Sr2OCl2 in Cmmm, #65 (same cell size and shape as Sr2OBr2) was studied in HSE06@PBE, where its calculated smallest direct gap equals 5.153 eV.
Within r2SCAN, Pb6ZnSe7 in R-3m is found to have a calculated smallest direct gap of 0.453 eV.
Within rev-vdW-DF2, BeCl2 in P-3m1, #164 is found to have a calculated smallest direct gap of 6.190 eV.
ordered AlAs0.4Sb0.6 in I-4m2, #119 ((001) in-plane biaxial strain of +1.5%) was studied in PBE+D3(BJ), where its calculated smallest direct gap equals 0.863 eV.
zincblende GaN in F-43m, #216 was studied in HSE06, where its calculated smallest direct gap equals 2.597 eV. In the lab, GaN (F-43m) shows a band gap of 3.3 eV (zincblende, low temperature).
CuGaAsBr in I212121 (-2.25% uniaxial strain along [100]) was studied in GLLB-SC, where its calculated smallest direct gap equals 0.833 eV.
w-BN in P6_3mc, #186 ((11-20) in-plane biaxial strain of -0.8%) was studied in GW (G0W0@PBE), where its calculated smallest direct gap equals 10.30 eV. In experiments on BN (hexagonal (h-BN), P63/mmc), the smallest direct gap is 6.45 eV (film, doped, 300 K, photocurrent excitation spectroscopy).
Within PBE, CrSi2 in P6422 (at 1.5 GPa) is found to have a calculated smallest direct gap of 0.532 eV. Measurements on CrSi2 (P6222) at ambient pressure find a smallest direct gap of 0.67 eV (optical absorption).